First-principles data

Q: What does MACE-MPA-0 (machine-learned potential) give for tetragonal ZrScGe2As2 (P4mm, no. 99)?
A: The cell volume per atom is 18.9 Å³/atom.

Q: What does PBEsol+D3(BJ) give for InGa2AlAs4 (P-42m)?
A: The cell volume per atom is 23.3 Å³/atom.

Task: estimate the r2SCAN meta-GGA result for monoclinic Ir6Zr2HfSc3 (C2/m, no. 12).
Answer: cell volume per atom 17.1 Å³/atom

Task: estimate the Hartree-Fock result for monoclinic Ga4Se5S (Cm, no. 8).
Answer: cell volume per atom 30.2 Å³/atom

Task: estimate the optB86b-vdW result for hexagonal InTi2O (P63/mmc, no. 194).
Answer: cell volume per atom 14.3 Å³/atom

Q: What does DFT (PBEsol) give for Ba2Mg4P2SbAs (I4mm)?
A: The cell volume per atom is 29.6 Å³/atom.

Q: What does HISS+SOC give for triclinic NiK4P2S8 (P-1, no. 2)?
A: The cell volume per atom is 26.6 Å³/atom.

Task: estimate the DFT (PBEsol) result for rhombohedral Ca2SbI (R-3m, no. 166).
Answer: cell volume per atom 33.4 Å³/atom

Q: What does r2SCAN meta-GGA give for trigonal GaIn2Te2Se (P-3m1, no. 164) (under biaxial strain of -1.5% in the (11-20) plane)?
A: The cell volume per atom is 26.4 Å³/atom.

Task: estimate the r2SCAN meta-GGA result for RbMg4P2Sb (P4/mmm).
Answer: cell volume per atom 26.9 Å³/atom

Q: What does DFT (PBEsol) give for orthorhombic Ga2SSe2 (Imm2, no. 44) (under biaxial strain of +1% in the (001) plane)?
A: The cell volume per atom is 23.7 Å³/atom.

Task: estimate the PBEsol+D3 result for monoclinic Zn2SO (Pm, no. 6).
Answer: cell volume per atom 14.8 Å³/atom

Task: estimate the r2SCAN meta-GGA result for cubic NiIrBa2O6 (Fm-3m, no. 225) (under biaxial strain of +3% in the (001) plane).
Answer: cell volume per atom 13.4 Å³/atom

Task: estimate the HSE06 hybrid DFT result for tetragonal HfInSb (P4/nmm, no. 129).
Answer: cell volume per atom 24.1 Å³/atom

Q: What does optB88-vdW give for tetragonal Bi2AgAu3 (I4/mmm, no. 139)?
A: The cell volume per atom is 25.2 Å³/atom.

Q: What does PET-MAD-S 1.6 (machine-learned potential) give for rhombohedral Hf2CTe (R-3m, no. 166)?
A: The cell volume per atom is 17.6 Å³/atom.

Task: estimate the rigid-ion Morse (force field) result for hexagonal ZnMgO2 (P-6m2, no. 187).
Answer: cell volume per atom 11.0 Å³/atom

Q: What does MS-B86bl give for tetragonal ZnCuRu (P4/nmm, no. 129)?
A: The cell volume per atom is 12.9 Å³/atom.

Task: estimate the DFT (PBEsol) result for tetragonal Rh2IrHf (P4/mmm, no. 123).
Answer: cell volume per atom 14.9 Å³/atom

Task: estimate the HISS result for orthorhombic Na2GeBr4 (Cmmm, no. 65).
Answer: cell volume per atom 30.0 Å³/atom

Task: estimate the DFT (PBEsol) result for rhombohedral Ta3ZrO6 (R-3, no. 148).
Answer: cell volume per atom 13.8 Å³/atom

Q: What does DFT-LDA give for tetragonal Cd2Rb2F4BrCl (I4mm, no. 107) (pressurized to 2 GPa)?
A: The cell volume per atom is 20.0 Å³/atom.

When unstrained PdCu (Pm-3m) is measured, the volume is 13.34 Å³/atom (diffraction).
Q: What does DFT (PBEsol) give for B2 PdCu (Pm-3m) (-1% biaxial strain in the (111) plane)?
A: The cell volume per atom is 12.8 Å³/atom.

Task: estimate the r2SCAN+D3(BJ) result for rhombohedral SnHf2N (R3m, no. 160).
Answer: cell volume per atom 16.4 Å³/atom